{"formula": "YCo2Ga2", "sg": "I4/mmm", "case": "Ta substituting for Y, 1 in 5", "xc": "v2-sregTM", "density of states within about 0.4 eV of the Fermi level [states/eV per atom]": 0.670}
{"formula": "magnesium orthosilicate", "sg": "P-3m1, #164", "case": "Bi-on-Si substitution (Bi_Si), 1 out of 6", "xc": "r²SCAN", "computed widest gap near the Fermi level [eV]": 3.100, "computed gap between filled and empty levels [eV]": 0.764, "observed": "undoped Mg2SiO4 (forsterite, Pnma): band gap 8.7 eV (300 K, normal-incidence specular reflectance)"}
{"formula": "intermetallic Y3Pd2Sn3 (10-10)", "sg": "P-62m, #189", "case": "6.5-Å-thick slab", "xc": "r²SCAN+SOC", "remark": "doubtful: it includes the strain energy of another functional's geometry", "surface energy [J/m2]": 1.3}
{"formula": "MgMnRhPt", "sg": "F-43m", "xc": "GGA-PBEsol", "formation energy [eV/atom]": -0.4}
{"formula": "SrCu2AsSb (100)", "sg": "P4/nmm, #129", "case": "6.6-Å-thick slab", "xc": "HSEsol", "remark": "doubtful: it includes the strain energy of another functional's geometry", "surface energy [J/m2]": 0.8}
{"formula": "manganese gallium germanide MnGaGe", "sg": "I4/mmm, #139", "case": "(100) facet, 7.8-Å-thick slab", "xc": "r²SCAN", "mean distance to the nearest neighbour [Å]": 2.547, "distance between the film's outermost nuclei [Å]": 6.571, "shortest distance between two atoms [Å]": 2.483}
{"formula": "copper antimonide Cu11Sb3", "sg": "Pm, #6", "xc": "r²SCAN+rVV10", "density of states within about 0.4 eV of the Fermi level [states/eV per atom]": 0.227}
{"formula": "intermetallic YNi2CuGa4 (11-20)", "sg": "R-3m, #166", "case": "4.1-Å-thick slab", "xc": "r²SCAN+rVV10", "work function [eV]": 4.4}
{"formula": "IrPTe", "sg": "P213", "case": "(001) surface, 6.0 Å film", "xc": "HSE", "electron affinity [eV]": 4.3}
{"formula": "HfSeTe", "sg": "Cm", "case": "neutral Se vacancy (site 3 of 3), 27-atom cell, from the pure elements", "xc": "rVV10", "formation energy [eV]": 3.5}
{"formula": "tungsten manganese silicide WMn2Si", "sg": "P4/mmm, #123", "case": "neutral Mn-on-Si antisite defect (Mn_Si), 32 atoms/cell", "xc": "r²SCAN+rVV10", "remark": "doubtful: the moment doesn't fit the electron count, so bands are partly filled on this k-mesh", "net spin moment of the cell [μB]": 1.963, "largest spin moment on one atom [μB]": 2.803}
{"formula": "intermetallic Sr8Mg", "sg": "I4/mmm, #139", "xc": "AM05", "remark": "doubtful: it includes the strain energy of another functional's geometry", "formation energy [eV/atom]": 0.0}
{"formula": "cadmium zinc telluride Cd5ZnTe6", "sg": "Pm, #6", "case": "neutral vacant Cd site (Va_Cd) (site 4 of 5), 24-atom supercell, referenced to the pure elements", "xc": "r²SCAN+SOC", "remark": "doubtful: it includes the strain energy of another functional's geometry", "formation energy [eV]": 2.6}
{"formula": "intermetallic TaPd6Al", "sg": "P4/mmm, #123", "case": "neutral Ta-on-Al antisite defect (Ta_Al), 32 atoms/cell", "xc": "r²SCAN", "mean outward shift of the defect site's first shell of neighbours [Å]": -0.013, "largest shift of a host atom [Å]": 0.018}
{"formula": "intermetallic SrPdAg4", "sg": "P-6m2, #187", "case": "Pt-on-Pd substitution (Pt_Pd), 1 out of 6", "xc": "HSE", "density of states within about 0.4 eV of the Fermi level [states/eV per atom]": 0.249}
{"formula": "magnesium zinc oxide Mg2ZnO3", "sg": "Cmc21, #36", "case": "(100) facet, 9.8-Å-thick slab", "xc": "SevenNet-l3i5 (machine-learned potential)", "surface energy [J/m2]": 1.3}
{"formula": "gallium nitride", "sg": "P-6m2, #187", "xc": "vdW-DF3-opt2", "volume [Å³/atom]": 13, "observed": "GaN (P63mc): volume 11.52 Å³/atom (diffraction)"}
{"formula": "CoInSn", "sg": "P4/mbm", "xc": "PBEsol+DMFT", "largest lasting moment of a d shell in the paramagnet [μB]": 0.203, "largest instantaneous moment of a d shell [μB]": 1.400, "mass enhancement of the quasiparticles": 1.363}
{"formula": "mercury aluminum tin oxide HgAl2SnO6", "sg": "R-3, #148", "xc": "SCAN+rVV10", "formation energy [eV/atom]": -2.2}
{"formula": "intermetallic RuRh2Ga3", "sg": "P-3m1, #164", "xc": "GGA-PBEsol", "volume [Å³/atom]": 13}
{"formula": "cesium nickel iodide CsNiI3", "sg": "P63/mmc, #194", "xc": "MS-PBEl", "remark": "not the ground state", "net magnetic moment [μB/atom]": 0.4}
{"formula": "intermetallic Mg2YAg (110)", "sg": "F-43m, #216", "case": "12.4-Å-thick slab", "xc": "HSEsol+SOC", "remark": "doubtful: it includes the strain energy of another functional's geometry", "surface energy [J/m2]": 1.0}
{"formula": "Li2Ba2SbBi (11-20)", "sg": "P-6m2, #187", "case": "4.9-Å-thick slab", "xc": "GGA-PBEsol", "surface energy [J/m2]": 0.6}
{"formula": "lithium niobium tungsten oxide LiNbWO6", "sg": "P-421m, #113", "case": "(100) facet, 4.7-Å-thick slab", "xc": "GGA-PBEsol", "mean distance to the nearest neighbour [Å]": 1.806, "distance between the film's outermost nuclei [Å]": 5.038, "shortest distance between two atoms [Å]": 1.753}